Computed values

Compound & Symmetry & Case & measured & Functional & Remark & ΔE$_f$ [eV atom⁻¹] \\
\hline
HfTiO4 & R-3m & - & HfTiO4 (orthorhombic alpha-PbO2 type, disordered, Pbcn): formation enthalpy = -2034 kJ/mol (powder, 298 K, oxide-melt solution calorimetry with tabulated oxide enthalpies) & MACE-MPA-0 (machine-learned potential) & - & -3.29 \\
TiSi$_3$O$_8$ & R3m & - & - & WC & doubtful: it includes the strain energy of another functional's geometry & -2.80 \\
Lu$_2$FeGa$_8$ & P4/mmm & - & - & BLYP & - & -0.29 \\
Mn$_8$CoNiO$_{10}$ & P1 & - & - & PBE+U & - & -1.78 \\
MnRhSb$_6$ & C2/m & - & - & PET-OMat-S (machine-learned potential) & - & -0.19 \\
Zn$_5$Pb & R32 & - & - & PET-OMAD-S (machine-learned potential) & - & 0.15 \\
Mo$_5$Ge$_3$ & I4/mcm & - & - & DFT-r2SCAN & doubtful: it includes the strain energy of another functional's geometry & -0.13 \\
beta-Ge3N4 & P63/m & started as P63 & Ge3N4 (phase not stated): formation enthalpy = -15.7 kcal/mol, or -0.0973 eV/atom (298 K) & DFT-PBE & doubtful: it includes the strain energy of another functional's geometry & -0.02 \\
LaMn$_2$Ag$_3$ & P6/mmm & - & - & DFT-PBEsol & - & 0.15 \\
ThPt$_2$Ge$_2$ & P4/nmm & - & - & r2SCAN+D3(BJ) & - & -1.00 \\
ordered Cs$_{0.5}$Rb$_{0.5}$GeCl$_3$ & P4/mmm & - & - & DFT-PBEsol & - & -1.38 \\
CoPt$_2$NiAl$_4$ & Pm & - & - & MACE-MPA-0 (machine-learned potential) & - & -0.76 \\
ordered WS$_{0.75}$Se$_{1.25}$ & Cm & Cm chemical order, 50% hetero-pairs & - & r2SCAN+D3(BJ) & - & -0.75 \\
BaCO$_3$ & C2/m & - & BaCO3 (Pnma): formation enthalpy = -1216 kJ/mol (298 K) & SCAN & doubtful: it includes the strain energy of another functional's geometry & -2.45 \\
ordered LiIn$_{0.75}$Ga$_{0.25}$Se$_2$ & R3m & - & - & r2SCAN+D4 & doubtful: it includes the strain energy of another functional's geometry & -0.95 \\
Mg$_2$ZnSi$_2$ & P2/c & - & - & DFT-PBEsol & - & 0.07 \\